orthorhombic perovskite TiBaO$_{3}$, under biaxial strain of +1.5% in the (010) plane, other dimensions fixed / GLLB-SC / electron band mass 0.97 m0 [measured: TiBaO3 (P4mm): electron mass 6.5 m_e (n-type)]
MnBiS2Cl in C2/m, +3% biaxial strain in the (001) plane, other dimensions held / GGA-PBEsol / electron band mass 0.55 m0
Ni$_{9}$PtCoMn in P4mm / GGA-PBEsol / density of states within about 0.4 eV of the Fermi energy 1.317 states/eV per atom / spin polarisation of the electronic states near the Fermi level -42.84 % / maximum site-projected spin moment 3.198 μ_B
Mo$_{2}$S$_{3}$Se in P3m1, (0001) plane strained biaxially by +3% / PBE0@PBE / computed direct gap E$_{g}$,dir 2.249 eV
Ni$_{2}$CoMn in C2/m / GGA-PBEsol (remark: doubtful: it includes the strain energy of another functional's geometry) / formation energy 0.08 eV/atom
PdMg in Pm-3m, constrained to the MgAg lattice / GGA-PBE / bulk modulus 47 GPa
AlIn$_{3}$Y$_{2}$N$_{6}$ in Cm / DFT-LDA (remark: doubtful: it includes the strain energy of another functional's geometry) / formation energy -1.09 eV/atom
Cu$_{4}$Ni in R-3m / PET-OMat-S (machine-learned potential) / shear modulus (VRH average) 59.97 GPa / isotropic Young's modulus in the Voigt–Reuss–Hill (VRH) scheme 159.4 GPa / C$_{11}$ 261.0 GPa / C$_{12}$ 112.6 GPa / C$_{13}$ 94.41 GPa / C$_{33}$ 272.5 GPa
NiO, sheet, -1% biaxial strain in its plane / MS2 / density of states within about 0.2 eV of the Fermi energy 0.613 states/eV per atom / spin polarisation of the electronic states near the Fermi level -45.02 % / maximum site-projected spin moment 0.961 μ_B / elastic strain energy 5.214 meV/atom / average in-plane stress (tensile positive) -2.035 N/m
TiWSi4 in Amm2 / LAK / density of states within about 0.2 eV of the Fermi energy 0.464 states/eV per atom
WVS4 in P-6m2, [1-100] axis strained uniaxially by +0.5% / PBE+D3(BJ) / density of states within about 0.2 eV of the Fermi energy 0.305 states/eV per atom / spin polarisation of the electronic states near the Fermi level -38.44 % / maximum site-projected spin moment 0.698 μ_B / elastic strain energy 0.233 meV/atom / longitudinal stress in uniaxial tension (+) or compression (−) 1.025 GPa
NiCr2O4 in Fd-3m, +1.5% biaxial strain in the (001) plane / rigid-ion Morse (force field) / volume 10.6 Å3/atom [measured: unstrained NiCr2O4 (Fd-3m): volume 10.24 Å³/atom (302 K, diffraction)]
TaPb$_{2}$FeO$_{6}$ in C2/m / DFT-LDA / net spin moment 0.49 μ_B/atom
MoSiC$_{2}$ in R3m / PET-MAD-S 1.6 (machine-learned potential) / lowest q = 0 optical phonon frequency ν$_{opt}$ (minus sign if imaginary) 178.3 cm⁻¹
NbHf$_{5}$CN$_{5}$ in P3m1, at a pressure of 8 GPa / optB86b-vdW / density of states within about 0.4 eV of the Fermi energy 0.294 states/eV per atom
monoclinic MnCuO$_{2}$, +0.75% axial strain in the [010] direction / GGA-PBE (remark: doubtful) / density of states within about 0.2 eV of the Fermi energy 0.095 states/eV per atom / spin polarisation of the electronic states near the Fermi level 60.15 %